RuAuAg2 in Pmm2, #25 / PET-OMat-S (machine-learned potential) / polycrystalline shear modulus in the Voigt-Reuss-Hill approximation 43.80 GPa / Hill-averaged Young's modulus 118.6 GPa / Poisson's ratio (Voigt–Reuss–Hill average) 0.354 / longitudinal wave velocity of the polycrystalline aggregate 3.901 km s⁻¹ / shear sound speed (polycrystalline) 1.852 km s⁻¹ / elastic-constant Debye temperature T_D 242.7 K
BaCaNb2O6 in P4/mmm, #123 / DFT (PBE) (remark: doubtful) / density of states N(E) averaged over approximately E_F ± 0.2 eV 0.259 states/eV per atom
Cd2PI, 2D slab / rSCAN / ionisation energy 4.5 eV
Cs2VPbI6 in Fm-3m, #225 / hybrid DFT (HSE06) / magnetic moment 0.3 μB per atom
InAlPAs in Pmm2, #25 / hybrid DFT (HSE06) / calculated band gap 1.8 eV
TiWN2 in P-6m2 / DFT (PBEsol) / V/N 10 Å^3/atom
ordered Sn0.25Si0.75O2 in Pmm2, #25, uniaxially strained by +1% along [001] / PET-MAD-S 1.6 (machine-learned potential) / V/N 9 Å^3/atom
YSc4Al2N7 in I4mm, #107, biaxial ε_∥ = -0.8%, (100) plane / DFT (PBE) / energy relative to the unstrained structure 1.991 meV per atom / average in-plane stress (tensile positive) -3.383 GPa
delafossite CuAlO2 in R-3m, #166 / DFT (PBEsol) (remark: doubtful) / hole effective mass m_h* harmonically averaged over directions 1.863 mₑ [observed: hole mass 0.6 m_e (delafossite 3R, single crystal, in the basal plane, 300 K, ARPES)]
MnNbS4 in Amm2, #38, biaxial ε_∥ = +2.4%, (100) plane / rev-vdW-DF2 / magnetic moment 0.0 μB per atom
Al7P3As2Sb2 in R3m, #160, biaxial ε_∥ = -4.5%, (0001) plane / WC / energy relative to the unstrained structure 46.01 meV per atom / average in-plane stress (tensile positive) -6.893 GPa
Ag3Ti5 in Amm2, #38 / DFT (PBE) / calculated band gap 0.0 eV
ordered Cs0.5Rb0.5I in P4/mmm, #123 / AM05 (remark: doubtful) / hole effective mass m_h* harmonically averaged over directions 1.218 mₑ
AlBNP in P3m1, #156, biaxial ε_∥ = -2%, (0001) plane / DFT (PBEsol) (remark: doubtful) / average ε_∞ 7.535 / long-wavelength refractive index n_∞ averaged over polarisation directions 2.745
HfTi3Si3Ge in Pm, #6 / PET-OMAD-S (machine-learned potential) / polycrystalline shear modulus in the Voigt-Reuss-Hill approximation 86.91 GPa / Hill-averaged Young's modulus 216.3 GPa
GeH in P42/mmc / DFT (PBE) / density of states N(E) averaged over approximately E_F ± 0.2 eV 0.296 states/eV per atom / Fermi velocity averaged over the Fermi surface 10.94 10⁵ m/s